DFT results

Bi5Se2S3I5 (Cm) / r2SCAN meta-GGA / calculated band gap 2.03 eV; vs measured: BiS0.6Se0.4I (alloy, Pnma): smallest direct gap = 1.48 eV (film, doped, UV-vis-NIR diffuse reflectance)